alpha-NiMoO4: theory against experiment

Direct gap
- calculated, r2SCAN+U+rVV10: 3.15 eV
- calculated, r2SCAN meta-GGA: 2.48 eV
- calculated, r2SCAN+U: 3.20 eV
- calculated, HSE06 hybrid DFT: 4.09 eV
- experiment: 2.99 eV (smallest direct gap, single crystal, 295 K, optical absorption)

Formation energy
- calculated, r2SCAN+U: -1.739 eV/atom
- calculated, r2SCAN+U+rVV10: -1.718 eV/atom
- calculated, HSE06 hybrid DFT: -1.816 eV/atom
- calculated, r2SCAN meta-GGA: -1.838 eV/atom
- calculated, PBE+U: -1.817 eV/atom
- calculated, DFT (PBEsol): -1.585 eV/atom
- calculated, r2SCAN+rVV10: -1.863 eV/atom
- experiment: -251.3 kcal/mol, or -1.816 eV/atom (formation enthalpy, 298 K)

Band gap
- calculated, DFT (PBEsol): 0.93 eV
- calculated, r2SCAN meta-GGA: 2.31 eV
- calculated, PBEsol+DMFT: 3.06 eV
- calculated, HISS: 4.90 eV
- calculated, optB88-vdW: 1.19 eV
- calculated, GW (G0W0 from r2SCAN): 4.14 eV
- calculated, SOGGA: 1.01 eV
- calculated, B3PW91: 4.30 eV
- calculated, r2SCAN+rVV10: 2.31 eV
- calculated, HSE06 hybrid DFT: 4.07 eV
- calculated, r2SCAN+U: 3.13 eV
- calculated, BLYP: 1.20 eV
- calculated, r2SCAN+U+rVV10: 3.10 eV
- experiment: 2.35 eV (monoclinic alpha-NiMoO4, powder, UV-Vis absorption)
- experiment: 2.2 eV
- experiment: 2.81 eV (optical gap, powder, UV-Vis diffuse reflectance)
- experiment: 2.0 eV

Highest zone-center phonon (calculated without LO-TO splitting)
- calculated, r2SCAN+U: 986 cm⁻¹
- calculated, PBEsol+U: 976 cm⁻¹
- experiment: 961.7 cm⁻¹ (single crystal, 295 K, Raman spectroscopy)